Calculated properties

SevenNet-0 (machine-learned potential) run on Ca4N2Se [Cmcm, No. 63], P = 15 GPa finished: volume = 17 Å³/atom
GGA-PBEsol run on FeCoPt [P63/mmc, No. 194] finished: elastic constant C13 = 122.8 GPa, elastic constant C33 = 513.5 GPa, elastic constant C44 = 69.61 GPa, largest spin moment on one atom = 2.778 μB, magnetocrystalline anisotropy (positive for an easy axis) = -2.669 meV/atom, magnetocrystalline anisotropy per volume (positive for an easy axis) = -34.35 MJ/m³
SG4 run on Hf2W2C3 [C2/m], on the lattice of Hf2Ta2C3 finished: computed band gap = 0.0 eV
HSE06 hybrid DFT run on Ta2Se3 [P21/m], +1.5% biaxial strain in the (001) plane finished: density of states within about 0.2 eV of the Fermi level = 0.273 states/eV per atom, energy relative to the unstrained cell = 2.517 meV/atom, mean in-plane stress, positive in tension = 1.543 GPa
HSE06 hybrid DFT run on double perovskite Cs2NaYbCl6, +2.4% equibiaxial strain in (001), other strain components zero (remark: doubtful) finished: hole mass (harmonic mean over directions) = 2.034 m_e
GGA-PBEsol run on Ti3MoPd2 [P-3m1, No. 164] finished: formation energy = -0.4 eV/atom
r2SCAN meta-GGA run on sodium chloride [R3m, No. 160], +3% equibiaxial strain in (11-20), other strain components zero (remark: doubtful) finished: hole mass (harmonic mean over directions) = 2.521 m_e
DFT-LDA run on C5H8F4N2O [C2/c, No. 15], P = 2 GPa finished: computed smallest direct gap = 4.009 eV
SCAN run on Re3Ir [Pm-3m, No. 221], +2% isotropic strain within the (001) plane finished: computed band gap = 0.0 eV
r2SCAN meta-GGA run on TaTi2O6 [P-31m, No. 162], P-31m ordering, 33% unlike pairs finished: density of states within about 0.4 eV of the Fermi level = 0.395 states/eV per atom, spin polarisation near the Fermi level = 62.14 %, largest spin moment on one atom = 0.443 μB, energy relative to the P-31m order with 67% unlike pairs = 76.58 meV/atom
SevenNet-l3i5 (machine-learned potential) run on Fe5B2 [C2/c, No. 15] finished: volume = 10 Å³/atom
PET-OMAD-S (machine-learned potential) run on BaPdSiGe2 [I4mm] finished: lowest optical phonon at the zone centre (negative if imaginary) = 103.3 cm⁻¹
GGA-PBEsol run on HfSn2SiO8 [Pmmn, No. 59] finished: formation energy = -2.4 eV/atom
GGA-PBEsol run on CoSn2Si2 [C2/m, No. 12] finished: computed band gap = 0.0 eV
r2SCAN+D3(BJ) run on C10H10Au2Cl2N2Se2 [P-1, No. 2] finished: volume = 13 Å³/atom
DFT-LDA run on L12 TiPd3, +2.4% isotropic strain within the (111) plane finished: volume = 15 Å³/atom [experiment: unstrained TiPd3 (Pm-3m): volume = 13.94 Å³/atom (diffraction)]
GGA-PBEsol run on MnFe3Si4 [R3], -0.8% biaxial strain in the (0001) plane finished: volume = 11 Å³/atom
r2SCAN meta-GGA run on Hf2CoGe2 [C2/m, No. 12], P = 15 GPa (remark: doubtful) finished: lattice constant c = 9.251 Å
HSE12 run on Ni5GaP [P4/mmm, No. 123], -0.8% isotropic strain within the (100) plane finished: computed band gap = 0.0 eV
SCAN+rVV10 run on Ba2TiSnO6 [P4/mmm, No. 123], P4/mmm ordering, 67% unlike pairs finished: volume = 13 Å³/atom
GGA-PBEsol run on Li2TlAsS4 [I-42m, No. 121], +0.5% isotropic strain within the (100) plane finished: volume = 22 Å³/atom
MACE-MPA-0 (machine-learned potential) run on IrNi4Ag [P3m1] finished: elastic constant C44 = 53.46 GPa, Poisson's ratio (Hill average) = 0.333, longitudinal speed of sound in a polycrystal = 5.051 km/s, transverse speed of sound in a polycrystal = 2.530 km/s, elastic Debye temperature = 360.8 K
SevenNet-0 (machine-learned potential) run on La2AgP2O [C2/m, No. 12] finished: lowest optical phonon at the zone centre (negative if imaginary) = 57.04 cm⁻¹
r2SCAN meta-GGA run on TiNbNi2Zn2 [P-3m1, No. 164] finished: formation energy = -0.3 eV/atom
mBEEF run on Sr2YInTe4 [P2/m, No. 10] finished: electron effective mass = 0.47 m_e
GGA-PBEsol run on Sm2BiO2 [I4/mmm, No. 139], at the lattice parameters of La2BiO2 finished: magnetic moment = 2.1 μB/atom
GAM run on Cd3HgSe2Te2 [Amm2, No. 38] (remark: doubtful: it includes the strain energy of another functional's geometry) finished: formation energy = -0.3 eV/atom
r2SCAN meta-GGA run on PbAg2GeO4 [I222, No. 23] finished: volume = 15 Å³/atom
HSE06 hybrid DFT run on CdHgZn2Te4 [Pm, No. 6] finished: formation energy = -0.5 eV/atom
HISS+SOC run on Y2OsPt3Si4 [P-4m2, No. 115], -2.4% isotropic strain within the (001) plane finished: density of states within about 0.2 eV of the Fermi level = 0.248 states/eV per atom
HISS run on Pt2Cu2Ga [R-3m] finished: computed band gap = 0.0 eV
HSE06 hybrid DFT run on Sc3Y2Ga2N7 [R3m, No. 160], at the lattice parameters of Sc3In2Ga2N7 finished: computed band gap = 1.3 eV